Simulation summary

Within r²SCAN, PdCu2H2 (I-4m2) is found to have an average volume per atom of 9.2 Å³ per atom.

Within GGA-PBE, Li2BeSi (P63/mmc) is found to have an average volume per atom of 13.8 Å³ per atom.

Cs2PdI6 (Fm-3m) was studied in r2SCAN+rVV10, where its average volume per atom equals 40.0 Å³ per atom.

Within r2SCAN+rVV10, Ag4CoSc3O8 (R-3m) is found to have an average volume per atom of 12.8 Å³ per atom.

Within r2SCAN+rVV10, La2Os2I (C2/m) is found to have an average volume per atom of 28.7 Å³ per atom.

Th2C2N (C2/m) was studied in r²SCAN, where its average volume per atom equals 16.3 Å³ per atom.

Within r²SCAN, La2MgO4 (P42/ncm) is found to have an average volume per atom of 13.8 Å³ per atom.

tungsten monoboride (Pnma) was studied in r²SCAN, where its average volume per atom equals 10.4 Å³ per atom. In experiments on WB (I41/amd), the volume is 10.27 Å³/atom (diffraction).

ThTe3 (Cmcm) was studied in optB88-vdW, where its average volume per atom equals 32.5 Å³ per atom.

Within r²SCAN, CsF3 (Cmcm) is found to have an average volume per atom of 19.4 Å³ per atom.

Within r2SCAN+rVV10, NdRu2Ir2B4 (P-4) is found to have an average volume per atom of 12.6 Å³ per atom.

KNaB2O4 (R3) was studied in GGA-PBEsol, where its average volume per atom equals 12.7 Å³ per atom.

GeAs2Te4 (I4/mmm) was studied in r²SCAN, where its average volume per atom equals 27.9 Å³ per atom.

Ba2CuWO6 (I4/mmm) was studied in r²SCAN, where its average volume per atom equals 13.5 Å³ per atom. As measured, Ba2CuWO6 (I4/m) has a volume of 13.37 Å³/atom (diffraction).

ZrCu2Cd (Fm-3m) was studied in r²SCAN, where its average volume per atom equals 16.0 Å³ per atom.

Within r²SCAN, HoRu2P2 (I4/mmm) is found to have an average volume per atom of 15.4 Å³ per atom.